First-principles data

When Li<sub>3</sub>Ba (Fm-3m, cubic) is calculated with DFT-PBE, the density of states within about 0.4 eV of the Fermi energy is 0.962 states/eV per atom.

We ran DFT (LDA) on KCs<sub>3</sub>H<sub>4</sub> (Pm-3m, cubic) and found that its electron effective mass is 0.49 m₀.

We ran DFT (LDA) on Nb (Im-3m) (at 20 GPa) and found that its density of states within about 0.2 eV of the Fermi energy is 1.325 states/eV per atom, its ⟨v<sub>F</sub>⟩ is 6.252 10⁵ m/s, its direction-averaged ω<sub>p</sub> is 10.36 eV and its ρ × λ (directional average) is 3.549 10⁻¹⁶ Ω m². In experiments on Nb (Im-3m) at ambient pressure, the plasma energy is 7.91 eV (from infrared Drude fit, optical) and the product of resistivity and mean free path is 3.72 10⁻¹⁶ Ω m² (the material constant of Mayadas et al.).

When AlGa<sub>2</sub>N<sub>3</sub> (I-4m2, tetragonal) is calculated with DFT-HSE06, the calculated E<sub>g</sub> (direct) is 3.769 eV. In experiments on AlGa2N3 (alloy, P63mc), the band gap is 4.09 eV (film, photoluminescence peak).

When β-elemental tin (biaxially strained by -2.4% in the (001) plane) is calculated with DFT-r2SCAN, the ab-plane ρ × λ is 8.383 10⁻¹⁶ Ω m² and the ρλ along the c-axis is 9.188 10⁻¹⁶ Ω m².

When rock-salt TaC (Fm-3m) (at 8 GPa) is calculated with DFT-r2SCAN, the volume is 11 Å³ per atom. Experimentally, TaC (Fm-3m) at ambient pressure has a volume of 11.04 Å³/atom (diffraction).

We ran PET-OMAD-S (machine-learned potential) on BAlN<sub>2</sub> (P-4m2, tetragonal) and found that its G<sub>H</sub> is 166.5 GPa, its isotropic Young's modulus in the Voigt–Reuss–Hill (VRH) scheme is 412.0 GPa, its c<sub>11</sub> is 538.1 GPa, its c<sub>12</sub> is 52.23 GPa, its c<sub>13</sub> is 169.8 GPa and its c<sub>33</sub> is 496.4 GPa.

We ran DFT-PBEsol on YRbTe<sub>2</sub> (R-3m, rhombohedral) and found that its volume is 36 Å³ per atom.

We ran GW (G0W0 from PBE) on H<sub>2</sub>CdO<sub>2</sub> (P-3m1, trigonal) (biaxially strained by -0.8% in the (0001) plane) and found that its calculated E<sub>g</sub> (direct) is 3.861 eV.

We ran DFT-PBEsol on Mg<sub>3</sub>BaS<sub>4</sub> (Pm-3m, cubic) and found that its G<sub>H</sub> is 37.33 GPa, its isotropic Young's modulus in the Voigt–Reuss–Hill (VRH) scheme is 93.29 GPa, its frequency of the highest optical mode at Γ in the computed cell is 357.4 cm^-1, its VRH Poisson's ratio is 0.250, its longitudinal wave velocity of the polycrystalline aggregate is 5.945 km/s and its polycrystalline shear wave velocity is 3.434 km/s.

We ran GW (G0W0 from PBE) on antifluorite dilithium selenide (biaxially strained by +1% in the (111) plane) and found that its calculated band-gap energy is 4.5 eV.

We ran DFT-PBE on Hg<sub>4</sub>TeSe<sub>3</sub> (P-43m, cubic) and found that its G<sub>H</sub> is 13.01 GPa, its isotropic Young's modulus in the Voigt–Reuss–Hill (VRH) scheme is 35.22 GPa, its frequency of the highest optical mode at Γ in the computed cell is 147.9 cm^-1, its mixing enthalpy with respect to F-43m HgTe and F-43m HgSe is 8.235 meV per atom, its VRH Poisson's ratio is 0.354 and its longitudinal wave velocity of the polycrystalline aggregate is 2.767 km/s.